First-principles data

Formula, Symmetry, System, Method, Remark, Result, observed
rutile HfO2, P42/mnm, "+1.6% biaxial strain in the (001) plane, other dimensions held", DFT (PBEsol), -, average nearest-neighbor distance 2.090 Å; shortest bond length from O to its first coordination sphere 2.090 Å; largest O–ligand distance in the first coordination shell 2.110 Å, -
SnCdF4, R-3m, -, SevenNet-0 (machine-learned potential), -, bulk modulus 85 GPa, -
Li3Al, I4/mmm, -, DFT (PBEsol), -, unit cell dimension a 4.012 Å; lattice parameter c 8.255 Å; crystal density 1.194 g/cm^3; average nearest-neighbor distance 2.837 Å, -
rock-salt zirconium mononitride, Fm-3m, -, DFT (PBE), doubtful, average nearest-neighbor distance 2.298 Å; average Zr-site bond length (6 nearest neighbors) 2.298 Å, -
ordered ZnS0.5Se0.5, R-3m, -, DFT (PBEsol), -, density of states within about 0.2 eV of the Fermi energy 0.178 states/eV per atom; average electron speed at the Fermi level 3.769 10⁵ m/s, -
Si2CGe, Cm, -, DFT (PBE), -, density of states within about 0.4 eV of the Fermi energy 0.179 states/eV per atom, -
SbBPAs, R3m, -, DFT (PBE), -, calculated band-gap energy 0.00 eV, -
Ba3Cu3SiGe2, R32, -, DFT (PBE), -, crystal density 5.482 g/cm^3; average nearest-neighbor distance 2.776 Å; unit cell dimension a 7.373 Å; lattice parameter c 14.97 Å; average Cu-site bond length (3 nearest neighbors) 2.458 Å, -
ZrSi5N8, I-4, -, DFT-LDA, -, crystal density 3.956 g/cm^3; average nearest-neighbor distance 1.746 Å; unit cell dimension a 6.645 Å; lattice parameter c 6.534 Å; average Zr-site bond length (4 nearest neighbors) 1.986 Å, -
Ge2Ga2Te5, Cm, -, DFT (PBEsol), -, density of states within about 0.2 eV of the Fermi energy 0.307 states/eV per atom, -
TaNb5Mo6Al4, C2, +2.4% biaxial strain in the (001) plane, r2SCAN meta-GGA, -, mean atomic volume 16.8 Å³ per atom, -
Mg3Zn5O8, P3m1, P3m1 order with 38% unlike pairs, DFT (PBEsol), -, crystal density 4.619 g/cm^3; average nearest-neighbor distance 1.973 Å; unit cell dimension a 3.259 Å; lattice parameter c 20.63 Å, -
tetra-auricupride (AuCu), -, (001)-plane biaxial strain: -1%, r2SCAN meta-GGA, -, density of states within about 0.2 eV of the Fermi energy 0.253 states/eV per atom; average of the two in-plane principal stresses (tension taken as positive) -1.566 GPa, -
ordered Mg0.5Cd0.5, Fd-3m, using the LiCd cell parameters, DFT (PBE), -, frequency of the lowest Γ-point optical mode (negative values denote imaginary frequencies) 128.4 cm^-1, -
RbAlSiO4, P63, uniaxial [11-20] strain of -1.5%, PET-OMAD-S+D3(BJ) (machine-learned potential), -, mean atomic volume 14.6 Å³ per atom, -
thiospinel CuTi2S4, Fd-3m, -, MACE-MPA-0 (machine-learned potential), -, mean atomic volume 18.1 Å³ per atom, "volume = 17.89 Å³/atom (293 K, diffraction)"
Cu2In5, I4/mmm, at 2 gigapascals, DFT (PBE), -, calculated band-gap energy 0.00 eV, -
CsScNb2O7, P4/mmm, -, r2SCAN meta-GGA, -, calculated minimum direct band gap 1.924 eV, -
CsNaSe, F-43m, -, DFT (PBE), doubtful, reciprocal of the direction-averaged inverse hole effective mass 2.360 mₑ, -
In2GaAlN4, Pm, "+3% biaxial strain in the (010) plane, other dimensions held", DFT (PBE), -, average nearest-neighbor distance 2.030 Å; shortest bond length from N to its first coordination sphere 1.943 Å; largest N–ligand distance in the first coordination shell 2.259 Å, -
NbW3Se8, -, "sheet, on the lattice of NbW3S8", RPBE, -, density of states within about 0.2 eV of the Fermi energy 0.422 states/eV per atom, -
ordered Sc0.6In0.4N, I4/mmm, (001)-plane biaxial strain: +3%, DFT (PBEsol), -, calculated band-gap energy 0.49 eV, -
ordered InSe0.5S0.5, -, isolated sheet, DFT (PBEsol), -, frequency of the lowest Γ-point optical mode (negative values denote imaginary frequencies) 36.04 cm^-1, -
TaMoSe2Te2, P3m1, (0001)-plane biaxial strain: +2.4%, rev-vdW-DF2, -, density of states within about 0.2 eV of the Fermi energy 0.529 states/eV per atom; strain energy 13.41 meV/atom; average of the two in-plane principal stresses (tension taken as positive) 3.717 GPa, -
Pt6GeSi2, P31m, (0001)-plane biaxial strain: +0.75%, PET-MAD-S 1.6 (machine-learned potential), -, mean atomic volume 15.2 Å³ per atom, -
TaSiCSn, Pmm2, using the GeSiCSn cell parameters, DFT (PBE), -, average nearest-neighbor distance 2.132 Å; average Ta-site bond length (2 nearest neighbors) 2.516 Å, -
ordered Ge0.4Si0.6, R3m, (0001)-plane biaxial strain: +1%, DFT-LDA, -, reciprocal of the direction-averaged inverse hole effective mass 0.139 mₑ, -
2H-tungsten diselenide, -, (0001)-plane biaxial strain: -2%, rVV10, -, strain energy 11.70 meV/atom; average of the two in-plane principal stresses (tension taken as positive) -4.474 GPa, -
VSSe, -, "isolated sheet, biaxial strain ε∥ = -0.5%", PBE+U, doubtful, EA 6.21 eV, -
niobium tetrabromide, C2/m, (100)-plane biaxial strain: +3%, r2SCAN+D3(BJ), -, strain energy 6.613 meV/atom; average of the two in-plane principal stresses (tension taken as positive) 1.221 GPa, -
Mo3Si5C8, P3m1, -, DFT-LDA, -, density of states within about 0.4 eV of the Fermi energy 0.396 states/eV per atom, -
ordered IrGe0.25Si0.75, R3, -, MACE-MPA-0 (machine-learned potential), -, mean atomic volume 13.6 Å³ per atom, -